| Crystal | Space group | System | expt. | Functional | Remark | Atomic volume [Å^3/atom] |
|---|---|---|---|---|---|---|
| SnO2 | P42/nmc | - | SnO2 (P42/mnm): volume 11.92 Å³/atom (diffraction) | PBEsol+U | - | 11.4 |
| Ti2W2AlC3 | P3m1, No. 156 | +1.5% biaxial strain in the (0001) plane | - | DFT (PBE) | - | 12.3 |
| bcc Nb | - | - | volume 18.56 Å³/atom (diffraction) | r2SCAN meta-GGA | - | 18.0 |
| ZnIn2SnO6 | P-6m2, No. 187 | at 10 GPa | - | PET-OMAD-S (machine-learned potential) | - | 12.0 |
| Al4PAs2Sb | Pm | - | - | DFT (PBE) | - | 24.3 |
| InLiO | P4/mmm, No. 123 | - | - | rev-vdW-DF2 | - | 13.8 |
| TaVO4 | Pmmm | - | - | DFT (PBEsol) | - | 10.9 |
| Mo | Im-3m, No. 229 | - | volume 15.58 Å³/atom (diffraction) | rSCAN | - | 15.6 |
| MgCu2S2Se | P3m1, No. 156 | - | - | DFT (PBE) | - | 20.4 |
| B3P2Sb | Cmc21, No. 36 | - | - | SevenNet-l3i5 (machine-learned potential) | - | 13.7 |
| TaNb2N3 | C2/m, No. 12 | - | - | SevenNet-l3i5 (machine-learned potential) | - | 11.1 |
| B2S2Te | I41md, No. 109 | - | - | DFT (PBEsol) | - | 16.4 |
| LiGaSe2 | Ama2, No. 40 | - | LiGaSe2 (Pna21): volume 22.98 Å³/atom (diffraction) | PET-OMat-S+D3(BJ) (machine-learned potential) | - | 22.7 |
| trigonal Se | P3221, No. 154 | - | volume 27.26 Å³/atom (diffraction) | PBEsol+D3(BJ) | doubtful: it relaxed to a cell whose proportions differ from the given one's by over 8% | 22.3 |
| NaInO2 | R-3m, No. 166 | - | - | DFT (PBE) | - | 12.9 |
| BaFe3Pb6 | Cmcm, No. 63 | - | - | DFT (PBE) | - | 26.6 |